[DFT (PBEsol)] zincblende HgSe, neutral Se vacancy (V(Se)), 32 atoms/cell: theoretical widest gap near the Fermi level = 0.239 eV, theoretical gap between filled and empty levels = 0.239 eV [measured: undoped HgSe (F-43m): band gap 0.0 eV (zero-gap material)]
[HSE06@PBE] Ga2Al2PAs3 (space group P1): theoretical widest gap near the Fermi level = 1.876 eV, theoretical gap between filled and empty levels = 1.876 eV
[DFT (PBEsol)] ordered In0.5Ga0.5N (space group P3m1, no. 156), neutral N vacancy (V(N)) (next to 1 Ga and 3 In), 32 atoms/cell: theoretical widest gap near the Fermi level = 0.868 eV, theoretical gap between filled and empty levels = 0.000 eV [measured: In0.5Ga0.5N (alloy, wurtzite, P63mc): band gap 1.75 eV (film, 295 K, optical absorption)]
[DFT (PBEsol)] ordered Cd0.5Zn0.5S (space group P-4m2, no. 115), neutral S interstitial (S(i)), 32 atoms/cell: theoretical widest gap near the Fermi level = 1.110 eV, theoretical gap between filled and empty levels = 1.110 eV
[HSE06@PBE] AlB5N6 (space group Cm, no. 8), substitutional P on the N site (P(N)) (site 3 of 6), substituted fraction x = 1/24: theoretical widest gap near the Fermi level = 5.353 eV, theoretical gap between filled and empty levels = 5.353 eV
[PBE+D3(BJ)] Al2GaInO6 (space group R3, no. 146), neutral Ga interstitial (Ga(i)), 40 atoms/cell: theoretical widest gap near the Fermi level = 1.709 eV, theoretical gap between filled and empty levels = 0.000 eV
[DFT (PBE)] GeO8Si2Sn (space group Imm2, no. 44), neutral interstitial H (H(i)), 36 atoms/cell: theoretical widest gap near the Fermi level = 2.344 eV, theoretical gap between filled and empty levels = 0.000 eV
[DFT (PBEsol)] ILi4N (space group R-3m, no. 166), neutral I vacancy (V(I)), 24 atoms/cell (remark: doubtful): theoretical widest gap near the Fermi level = 0.226 eV
[HSE06@PBE] ordered WS0.5Se1.5 (space group P3m1, no. 156), neutral Se vacancy (V(Se)) (site 3 of 3), 24 atoms/cell: theoretical widest gap near the Fermi level = 1.110 eV, theoretical gap between filled and empty levels = 1.110 eV
[HSE06 hybrid DFT] rock-salt MgSe (space group Fm-3m): theoretical widest gap near the Fermi level = 2.671 eV, theoretical gap between filled and empty levels = 2.671 eV [measured: MgSe (zinc blende, F-43m): band gap 4.05 eV (300 K)]
[PBEsol0] ordered Ge1.5Si1.5N4 (space group P-6, no. 174), substitutional Al on the Ge site (Al(Ge)), Al doping level: 16.7% (remark: doubtful): theoretical widest gap near the Fermi level = 3.834 eV, net spin moment of the cell = 0.500 μB, largest spin moment on one atom = 0.238 μB
[PBE+U] MgCd2ZnS4 (space group P3m1), neutral S vacancy (next to 3 Cd and 1 Zn), 32-atom cell: theoretical widest gap near the Fermi level = 1.512 eV, theoretical gap between filled and empty levels = 1.512 eV
[LAK] MgZnO2 (space group P-4m2), neutral Mg-on-Zn antisite, 32-atom cell: theoretical widest gap near the Fermi level = 2.879 eV, theoretical gap between filled and empty levels = 2.879 eV [measured: Mg0.5Zn0.5O (alloy): band gap 4.5 eV (film, metastable solid solution)]
[HSE06 hybrid DFT] In4AlP4As (space group Cm), neutral P-on-In antisite (site 4 of 4), 30-atom cell (remark: doubtful: the step to a band edge, which was taken from another method's bands, may not hold here): theoretical widest gap near the Fermi level = 0.627 eV, theoretical gap between filled and empty levels = 0.627 eV
[r2SCAN meta-GGA] ordered Ge0.75Si0.25 (space group P-4m2, no. 115): theoretical widest gap near the Fermi level = 0.559 eV, theoretical gap between filled and empty levels = 0.559 eV
[DFT (PBEsol)] ordered Ga0.75Al0.25As (space group P-4m2, no. 115), neutral Ga vacancy (V(Ga)) (site 2 of 2), +1% biaxial strain in the (001) plane, 32-atom supercell: theoretical widest gap near the Fermi level = 0.576 eV, theoretical gap between filled and empty levels = 0.000 eV [measured: Ga0.75Al0.25As (alloy, F-43m): band gap 1.81 eV (film, 300 K, direct, reflectivity)]
[DFT (PBE)] GaInO6Sc2 (space group R3, no. 146): theoretical widest gap near the Fermi level = 3.369 eV, theoretical gap between filled and empty levels = 3.369 eV
[HSE06 hybrid DFT] LaO6Y3 (space group P3m1, no. 156), substitutional Zr on the Y site (Zr(Y)) (site 1 of 3), substituted fraction x = 1/12: theoretical widest gap near the Fermi level = 5.108 eV, theoretical gap between filled and empty levels = 0.000 eV, largest spin moment on one atom = 0.149 μB
[HSE06@PBE] ordered Al0.375Ga0.625As (space group P1, no. 1): theoretical widest gap near the Fermi level = 1.370 eV, theoretical gap between filled and empty levels = 1.370 eV
[PBE0@PBE] Br6Mg2Sn, neutral Sn antisite on the Mg site (Sn(Mg)) in a sheet, 27 atoms/cell: theoretical widest gap near the Fermi level = 4.263 eV, theoretical gap between filled and empty levels = 4.263 eV
[r2SCAN meta-GGA] ordered Mg0.8Zn0.2O (space group R-3m, no. 166), substitutional Sb on the Zn site (Sb(Zn)), substituted fraction x = 1/4: theoretical widest gap near the Fermi level = 2.626 eV, theoretical gap between filled and empty levels = 0.000 eV
[DFT (PBE)] ordered Ga0.5Al0.5N (space group Cm, no. 8), neutral Al antisite on the Ga site (Al(Ga)) (site 1 of 3), 48 atoms/cell: theoretical widest gap near the Fermi level = 2.794 eV, theoretical gap between filled and empty levels = 2.794 eV
[HSE06@PBE] alpha-BeCl2 (space group Ibam, no. 72): theoretical widest gap near the Fermi level = 7.899 eV, theoretical gap between filled and empty levels = 7.899 eV
[DFT-LDA] ordered Sn0.5Si0.5O2 (space group Cmmm, no. 65), neutral Sn vacancy (V(Sn)), 24 atoms/cell (remark: doubtful: the moment doesn't fit the electron count, so bands are partly filled on this k-mesh): theoretical widest gap near the Fermi level = 1.915 eV, theoretical gap between filled and empty levels = 0.000 eV
[LAK] Al2B2GaN5 (space group R3m, no. 160), substitutional C on the N site (C(N)) (site 3 of 5), C doping level: 20% (remark: doubtful): theoretical widest gap near the Fermi level = 1.552 eV
[MS2] HLi (space group I4/mmm, no. 139), substitutional Pb on the Li site (Pb(Li)), biaxial ε∥ = -1% on (001), doping level 1/27: theoretical widest gap near the Fermi level = 0.940 eV, theoretical gap between filled and empty levels = 0.000 eV
[HSE03] BrCl3N4Zr4, sheet: theoretical widest gap near the Fermi level = 2.705 eV, theoretical gap between filled and empty levels = 2.705 eV
[PBE0] S2W (space group P63/mmc, no. 194), substitutional Fe on the W site (Fe(W)), substituted fraction x = 1/8: theoretical widest gap near the Fermi level = 0.975 eV, theoretical gap between filled and empty levels = 0.975 eV, net spin moment of the cell = 2 μB, largest spin moment on one atom = 2.913 μB [measured: undoped S2W (P63/mmc): band gap 1.4 eV (indirect, bulk)]
[rSCAN] HfN4Si2 (space group Pm, no. 6), neutral N vacancy (V(N)) (site 2 of 8), 28 atoms/cell (remark: doubtful): theoretical widest gap near the Fermi level = 0.415 eV
[r2SCAN meta-GGA] ordered InSb0.25P0.75 (space group P-43m, no. 215), substitutional S on the P site (S(P)), substituted fraction x = 1/12: theoretical widest gap near the Fermi level = 0.220 eV, theoretical gap between filled and empty levels = 0.000 eV
[rev-vdW-DF2] Sb6Se2Te7 (space group C2/m, no. 12), neutral Sb vacancy (V(Sb)) (site 2 of 2), 30 atoms/cell: theoretical widest gap near the Fermi level = 0.203 eV, theoretical gap between filled and empty levels = 0.000 eV
[DFT (PBE)] Ga2InP3 (space group I-4m2, no. 119): theoretical widest gap near the Fermi level = 1.385 eV, theoretical gap between filled and empty levels = 1.385 eV